Calculated properties

Mg3RhCu2, (110)-oriented film, ~9 Å thick, outermost Mg replaced by Ag by HSE06 (remark: doubtful) -> density of states within about 0.2 eV of the Fermi level 0.276 states/eV per atom
HfSn2S3Se3, isolated sheet by HSE06 -> calculated widest gap near the Fermi level 1.294 eV, calculated gap between filled and empty levels 1.294 eV
ceria (CeO2), (111) slab, slab thickness = 15.6 Å by HSE06 -> ionization energy 7.2 eV; vs measured: CeO2 (Fm-3m): ionisation energy 7.55 eV (film, (111) face, photoelectron spectroscopy)
Ti4W [P21/m] by PBEsol -> lowest optical phonon at the zone centre (negative if imaginary) 57.78 cm⁻¹
ordered In0.125Ga0.875 [I4/mmm] by LDA -> density of states within about 0.4 eV of the Fermi level 0.395 states/eV per atom
(11-20) Rb3Na2AuSb2 surface [R-3m], slab thickness = 11.5 Å by HSE06 -> ionization energy 2.9 eV
(10-10) Nb2CuAl3 surface [P63/mmc], slab thickness = 13.3 Å by HISS -> density of states within about 0.2 eV of the Fermi level 0.274 states/eV per atom
(110) Sc3BC3 surface [P4/mmm], slab thickness = 11.7 Å by MGGAC -> work function 3.8 eV
CaNi4Au8 [C2/m], copper substituting for gold (Cu_Au) (14-fold site), on 1 of 16 sublattice sites by r2SCAN+SOC -> density of states within about 0.4 eV of the Fermi level 0.729 states/eV per atom
UNi2Sn [Fm-3m], neutral Sn vacancy, 32-atom cell, from the pure elements by vdW-DF2 (remark: doubtful: it includes the strain energy of another functional's geometry) -> formation energy 1.4 eV
Ba2ZnO2Cl2 [C2/m], neutral Ba vacancy, 28-atom cell by PBEsol -> calculated widest gap near the Fermi level 3.897 eV, calculated gap between filled and empty levels 0.000 eV
CuCdGaS3 [Cm] by r2SCAN+SOC -> calculated smallest direct gap 0.535 eV
MgCo4Sn6 [I-42m] by PBEsol -> formation energy -0.2 eV per atom
Sr6SiSn2 [P-62m] by PET-MAD-S 1.6 (machine-learned potential) -> shear modulus (Hill average) 16.89 GPa, Young's modulus (Hill average) 42.62 GPa, elastic constant C11 47.47 GPa, elastic constant C12 20.45 GPa, elastic constant C13 21.21 GPa, elastic constant C33 47.30 GPa
(11-20) CrRh3 surface [P-6m2], slab thickness = 6.6 Å by PBEsol -> work function 4.4 eV
Ti2SbTe2 [R-3m], isolated sheet, layer count 1 by r2SCAN+SOC -> work function 4.8 eV